{"compound": "C15 HfFe2", "system": "neutral iron vacancy, Fe-rich environment, 24 atoms per supercell", "method": "SevenNet-l3i5 (machine-learned potential)", "defect formation enthalpy ΔH_f [eV]": 2.1}
{"compound": "VSn2S6", "space_group": "C2/m", "system": "nanosheet, 2 monolayers", "method": "PBE", "vacuum work function [eV]": 5.9}
{"compound": "ZrGe2", "space_group": "Cmcm", "method": "PBEsol", "mean density of states in a window of roughly ±0.2 eV centred on E_F [states/eV per atom]": 0.250}
{"compound": "ZrTiSi4", "space_group": "Amm2", "method": "LDA", "remark": "doubtful: the average over energy may be far from the value at the Fermi level itself, and can even change the other way", "mean density of states in a window of roughly ±0.4 eV centred on E_F [states/eV per atom]": 0.279}
{"compound": "anatase HfO2", "space_group": "I4_1/amd", "system": "neutral oxygen vacancy, Hf-rich environment, 30 atoms per supercell", "method": "PBE", "remark": "doubtful: it includes the strain energy of another functional's geometry", "defect formation enthalpy ΔH_f [eV]": 1.3}
{"compound": "Rb4HCl3", "space_group": "P4/mmm", "system": "fluorine on the chlorine site (site 1 of 2), 1 of 12 replaced", "method": "SevenNet-l3i5 (machine-learned potential)", "substitutional energy [eV]": -1.2}
{"compound": "AgReO4", "space_group": "I41/a", "system": "(001) surface, 11.6 Å film", "method": "PBE", "⟨d_NN⟩ [angstrom]": 1.875, "film thickness measured between the outermost atomic centers [angstrom]": 10.80, "minimum nearest-neighbour distance [angstrom]": 1.730}
{"compound": "AgLi5AlSn", "space_group": "R3m", "method": "PBEsol", "unit-cell edge length a [angstrom]": 4.562, "unit-cell edge length c [angstrom]": 22.37}
{"compound": "KTlF3", "space_group": "Fm-3m", "method": "HSE06@PBE", "theoretical band gap [eV]": 2.8}
{"compound": "Nowotny–Juza LiMgAs", "system": "neutral magnesium vacancy, 48-atom host supercell", "method": "r2SCAN", "remark": "doubtful: the moment doesn't fit the electron count, so bands are partly filled on this k-mesh", "total spin magnetic moment of the cell [μB]": 0.885, "highest spin magnetic moment among all atomic sites [μB]": 0.063}
{"compound": "Ni2CuAl3", "space_group": "Cmmm", "method": "MACE-MPA-0 (machine-learned potential)", "V/N [Å3/atom]": 12}
{"compound": "TiCu", "space_group": "P4/mmm", "experiment": "volume 14.08 Å³/atom (diffraction)", "method": "PBE", "remark": "doubtful: it relaxed to a cell whose proportions differ from the given one's by over 8%", "V/N [Å3/atom]": 14}
{"compound": "AgSn2(110) slab", "space_group": "I4/mmm", "system": "d_slab = 6.8 Å", "method": "PBEsol", "remark": "doubtful", "mean density of states in a window of roughly ±0.2 eV centred on E_F [states/eV per atom]": 0.664}
{"compound": "wurtzite SiGe", "space_group": "P63mc", "system": "(10-10) surface, 6.8 Å film, hydrogen-capped", "method": "HSE06@PBE", "ionisation energy [eV]": 4.9}
{"compound": "Si(110) slab", "system": "7.7 Å slab, dangling bonds saturated with H", "method": "PBEsol", "electron affinity χ [eV]": 3.6}
{"compound": "Al3NP2", "space_group": "Pm", "method": "r2SCAN", "electron effective mass [m_0]": 0.57}